Calculated properties

[r2SCAN] ReOsB3 (P63mc, #186): average volume per atom = 9.6 A^3/atom
[HSE06] CuZn2InSe4 (I-42m, #121): average volume per atom = 24.0 A^3/atom
[r2SCAN+rVV10] KBeAlTe3 (C2/c, #15): G = 12 GPa, tensile modulus = 31 GPa
[r2SCAN] CaGd3Tb4N8 (I4/mmm, #139), (001) facet: E_surf = 1.02 J m⁻²
[r2SCAN] L12 TmPt3: incompressibility = 199 GPa
[r2SCANh] Zr23TiO24N16 (Pmm2): net magnetic moment μ = 0.00 μ_B/atom
[r2SCAN] Li9Ti20N30 (C2/m): energy relative to competing phases = 38 meV/atom, total density of states (TDOS) at E_F = 0.11 per eV per atom
[r2SCAN] LuHf2Os6 (R-3m): ΔH_f = -0.39 eV atom⁻¹
[r2SCAN] Zr25Pd3Ge12 (P63/mcm, #193): calculated VBM–CBM gap = 0.00 eV
[HSE06] LiAg24Sr7F48 (Cmm2): calculated VBM–CBM gap = 0.37 eV
[r2SCAN+rVV10] Mg4(CN2)3Cl2 (P-3m1, #164): exfoliation energy per unit area = 14.6 meV Å⁻²
[HSE06] Cs2InGaF6 (R3, #146): calculated VBM–CBM gap = 5.20 eV
[HSE06] SrO2·8H2O (P2/c, #13): calculated E_g (direct) = 5.63 eV, calculated energy gap including spin-orbit interaction = 5.60 eV
[the study of a defect (r2SCAN, against HSE06's band edges)] BaAl2O4 (P6322, #182), O vacancy: formation energy of V_O at midgap in the O-poor limit = 0.12 eV
[r2SCAN] CrNi14Si (Pmmm, #47): incompressibility = 203 GPa
[r2SCAN+rVV10] Be3TeSe2 (I-4m2, #119): incompressibility = 73 GPa
[HSEsol] V2O5 (P4/n, #85): calculated VBM–CBM gap = 2.48 eV; vs experiment: V2O5 (layered bulk V2O5, Pmmn): optical gap 2.35 eV (optical measurement from earlier literature)
[HSE06] KCuHfSe3 (P21/m, #11): calculated VBM–CBM gap = 1.21 eV; vs experiment: band gap 1.3 eV (powder, diffuse reflectance)
[r2SCAN] tetragonal YPO4: ΔH_f = -3.30 eV atom⁻¹
[r2SCAN] Ruddlesden-Popper Sr2TiO4 (I4/mmm), no spin: calculated VBM–CBM gap = 2.43 eV; vs experiment: Sr2TiO4 (I4/mmm): band gap 3.52 eV (powder, 295 K, diffuse reflectance)
[HSE06] CuHgBeInTe4 (I-4, #82): ΔH_f = -0.40 eV atom⁻¹
[r2SCAN] Co4Pt20BP3 (P4/mmm, #123) (remark: the magnetic order is undecided): net magnetic moment μ = 0.00 μ_B/atom
[r2SCAN] Ba2Ag2O5 (Pbam): net magnetic moment μ = 0.00 μ_B/atom
[r2SCAN] Mn2GaO6 (Pnnm, #58): incompressibility = 214 GPa